MoNb3N4 [P-6m2] | DFT (r2SCAN) | bulk modulus K 339 GPa
HgRb2O2 [I4/mmm] | PET-OMAD-S (machine-learned potential) | elastic constant C44 9.51 GPa | Poisson's ratio (Voigt–Reuss–Hill average) 0.304 | longitudinal acoustic velocity (polycrystalline average) 2.801 km s⁻¹ | transverse elastic wave velocity in the polycrystal 1.486 km s⁻¹ | Debye temperature derived from elastic moduli 171.5 K
rock-salt BaO [Fm-3m] | DFT (LDA) | calculated energy band gap 1.70 eV; vs experiment: band gap = 4.0 eV (rocksalt)
V [Im-3m], at 12 GPa | DFT (PBEsol) | electronic DOS in a window of about ±0.2 eV centered on the Fermi energy 1.643 states/eV per atom | average electron speed at the Fermi level 4.314 10⁵ m/s | modulus of rigidity (Hill average) 37.62 GPa | Hill Young's modulus EH 107.3 GPa | elastic constant C11 351.0 GPa | elastic constant C12 186.5 GPa; vs experiment: V (A2, Im-3m) at ambient pressure: shear modulus = 46.7 GPa; V (Im-3m) at ambient pressure: Young's modulus = 127.6 GPa (isotropic), C11 = 228 GPa (single crystal, 298 K, adiabatic); V (bcc, Im-3m) at ambient pressure: C12 = 120.17 GPa (single crystal, 300 K)
TiTa2C3 [I4/mmm] | DFT (r2SCAN) | electronic DOS in a window of about ±0.2 eV centered on the Fermi energy 0.301 states/eV per atom | unscreened plasma energy averaged over polarisation directions 6.795 eV | intraband plasma energy for polarisation parallel to the basal plane 6.863 eV | c-axis Drude plasma frequency 6.657 eV | direction-averaged resistivity scaling figure of merit (ρ0λ) 8.699 10⁻¹⁶ Ω m² | bulk resistivity × MFP, basal plane 8.784 10⁻¹⁶ Ω m²
BeZnS2 [P3m1], +2% uniaxial strain along [0001] | DFT (PBEsol) | me* 0.49 m_e
MgCu2-type SrAl2 [Fd-3m] | DFT (PBEsol) | V/N 22.9 Å³ per atom
RuPdGe [F-43m] | PET-OMat-S (machine-learned potential) | bulk modulus K 171 GPa
MoTiTa [P3m1] | DFT (PBEsol) | V/N 16.3 Å³ per atom
Cd3Pd2 [P-3m1] | rev-vdW-DF2 | V/N 20.1 Å³ per atom
MgCdSSe [P3m1] | PET-OMAD-S (machine-learned potential) | modulus of rigidity (Hill average) 14.23 GPa | Hill Young's modulus EH 39.20 GPa | elastic constant C11 73.67 GPa | elastic constant C12 47.00 GPa | elastic constant C13 38.96 GPa | elastic constant C33 80.67 GPa
B4PN3 [Cm] | DFT (PBEsol) | me* 0.43 m_e
wurtzite ZnS, +1% uniaxial strain along [0001] | DFT (PBEsol) | bulk modulus K 78 GPa; vs experiment: unstrained ZnS (P63mc): bulk modulus = 76 GPa (single crystal)
body-centered cubic Ta, +1.5% biaxial strain in the (001) plane | DFT (PBEsol) (remark: doubtful) | bulk resistivity at room temperature 13.4 μΩ-cm; vs experiment: unstrained Ta (Im-3m): resistivity = 13.5 μΩ cm (bulk)
YSc3Sb4 [Pm-3m] | PET-OMAD-S (machine-learned potential) | formation energy from the elements -1.02 eV per atom
BAlP2 [P-4m2] | PET-OMAD-S (machine-learned potential) | V/N 15.7 Å³ per atom
CuAu-ordered Ga0.5Al0.5N [P-4m2], -0.5% biaxial strain in the (001) plane | PBEsol on HSE06 bands+SOC | electron mobility μe normal to the strain plane at room temperature 906.3 cm2/V·s | p-type carrier mobility at room temperature (orientational average) 68.34 cm2/V·s | μp (∥ strained plane, avg., 300 K) 73.26 cm2/V·s | 300 K hole mobility in the direction normal to the strained plane 58.51 cm2/V·s; vs experiment: Ga0.5Al0.5N (alloy, P63mc): electron mobility = 74 cm²/(V s) (film, 4.4e+18 carriers per cm³, n-type, Si-In co-doped); Ga0.5Al0.5N (alloy, wurtzite, P63mc): hole mobility = 2.7 cm²/(V s) (film, 2.2e+17 carriers per cm³, p-type, Mg-doped, on AlN/sapphire template)
Zn2CaSb2 [P-3m1], at 1.5 GPa | TPSS | electronic DOS in a window of about ±0.2 eV centered on the Fermi energy 0.033 states/eV per atom
ordered AlSb0.5P0.5 [P-4m2] | DFT (PBEsol) (remark: doubtful) | lattice thermal conductivity κL along c at room temperature 24.22 W/m·K
Cu2YLaO4 [P2/m] | MACE-MPA-0 (machine-learned potential) | bulk modulus K 110 GPa
face-centered tetragonal In, +2% uniaxial strain along [100] | DFT (PBEsol) | bulk resistivity at room temperature 8.0 μΩ-cm; vs experiment: unstrained In (face-centered tetragonal, I4/mmm): resistivity = 8.37 μΩ cm (273 K)
AlAg3 [Fm-3m] | DFT (PBE) | V/N 17.2 Å³ per atom
B1 ZrN | DFT (LDA) | V/N 11.6 Å³ per atom; vs experiment: volume = 11.99 Å³/atom (diffraction)
ordered InP0.75Sb0.25 [I-42m] | DFT (LDA) | Debye temperature derived from elastic moduli 269.0 K